Calculated properties

GGA-PBEsol run on hexagonal lead(II) oxide (PbO) (P63/mmc, hexagonal) (remark: without LO-TO splitting) finished: top optical phonon = 357 cm⁻¹
AM05 run on half-Heusler ZrCoBi, uniaxial [110] strain of -1% finished: energy relative to the unstrained cell = 1.006 meV/atom, uniaxial stress, positive in tension = -1.642 GPa
HSE06 run on triclinic Cl3 F1 Rb1 Sb1 (P1, triclinic) (remark: without LO-TO splitting) finished: top optical phonon = 539 cm⁻¹
HSE06 run on monoclinic Br2 Cd3 Cl1 Sb1 (Pm, monoclinic) finished: calculated smallest direct gap = 1.387 eV
r²SCAN run on tetragonal Cu4 Sc1 Ti1 Zr6 (I4mm, tetragonal) finished: lattice constant a = 4.483 Å, lattice constant c = 22.35 Å, density = 6.611 g/cm³, mean distance to the nearest neighbour = 2.813 Å, shortest distance from Sc to its first shell of neighbours = 2.706 Å, longest distance from Sc to its first shell of neighbours = 2.706 Å
EAM (force field) run on monoclinic Al4 Cu1 Mg1 (C2/m, monoclinic) finished: lowest optical phonon at the zone centre (negative if imaginary) = 95.58 cm⁻¹
GW (G₀W₀@PBE) run on cubic Fe1 H6 Sr2 (Fm-3m, cubic) finished: calculated band gap = 2.42 eV
MACE-MPA-0 (machine-learned potential) run on trigonal As1 O6 Sb1 Sn1 (P312, trigonal) finished: volume = 13.9 Å³ per atom
LDA run on cubic Hf1 Ni1 Rh1 Sn1 (F-43m, cubic) (remark: without LO-TO splitting) finished: top optical phonon = 176 cm⁻¹
RPA@r2SCAN run on cubic Au1 Cu1 (Pm-3m, cubic) finished: energy of formation = -0.06 eV per atom [experiment: Au1 Cu1 (phase not stated): formation enthalpy = -4.46 kcal/mol, or -0.0967 eV/atom (298.15 K)]
vdW-DF3-opt1 run on trigonal Ag1 In2 Ni1 Pd1 (P3m1, trigonal), pressure: 12 GPa finished: calculated band gap = 0.00 eV
GGA-PBEsol run on monoclinic Al1 Ga3 O6 (Cm, monoclinic) finished: bulk modulus = 175 GPa
Tersoff (force field) run on zincblende SiGe (F-43m, cubic), uniaxial [001] strain of +3.6% (remark: without LO-TO splitting) finished: top optical phonon = 443 cm⁻¹ [experiment: Si0.5Ge0.5 (diamond-type random alloy, Fd-3m): highest zone-centre phonon = 490 cm⁻¹ (film, 300 K, Raman scattering)]
PET-MAD-S 1.6 (machine-learned potential) run on tetragonal thallium tetrafluoroaluminate (TlAlF4) (P4/mmm, tetragonal) finished: lowest optical phonon at the zone centre (negative if imaginary) = 31.28 cm⁻¹
HSE06 run on monoclinic Ca1 S1 Se2 Sr2 (C2/c, monoclinic) finished: calculated band gap = 3.11 eV
GGA-PBEsol run on Na2AgTiF7 (Cm) finished: mean distance from Ag to its 9 nearest neighbours = 2.725 Å, mean distance from Na to its 9 nearest neighbours = 2.643 Å
GGA-PBEsol run on CsKAl2Pb2 (P4mm) finished: bulk modulus = 15 GPa
LDA run on beta-molybdenum monoboride (Cmcm, orthorhombic), under biaxial strain of +1% in the (010) plane finished: density of states within about 0.2 eV of the Fermi level = 0.442 states/eV per atom, mean Fermi velocity = 5.897 10⁵ m/s, energy relative to the unstrained cell = 3.625 meV/atom, mean in-plane stress, positive in tension = 5.863 GPa
GGA-PBEsol run on tetragonal In3 Pd2 Pt1 (P4/mmm, tetragonal) finished: lowest optical phonon at the zone centre (negative if imaginary) = 51.16 cm⁻¹
BLYP+D3(BJ)-ATM run on cubic Be1 Te4 Zn3 (P-43m, cubic), under biaxial strain of -3% in the (001) plane (remark: without LO-TO splitting) finished: top optical phonon = 454 cm⁻¹
LDA run on triclinic Ag4 Ge1 S8 Sn1 Zn2 (P1, triclinic) finished: volume = 21.0 Å³ per atom
PET-MAD-S 1.6 (machine-learned potential) run on trigonal Ca2 Pb1 S3 (P-3m1, trigonal) finished: bulk modulus = 58 GPa
PET-OMAD-S (machine-learned potential) run on monoclinic palladium diphosphide (PdP2) (C2/c, monoclinic) finished: bulk modulus = 119 GPa
r²SCAN run on infinite-layer SrCuO2 (P4/mmm, tetragonal) finished: elastic Debye temperature = 501.5 K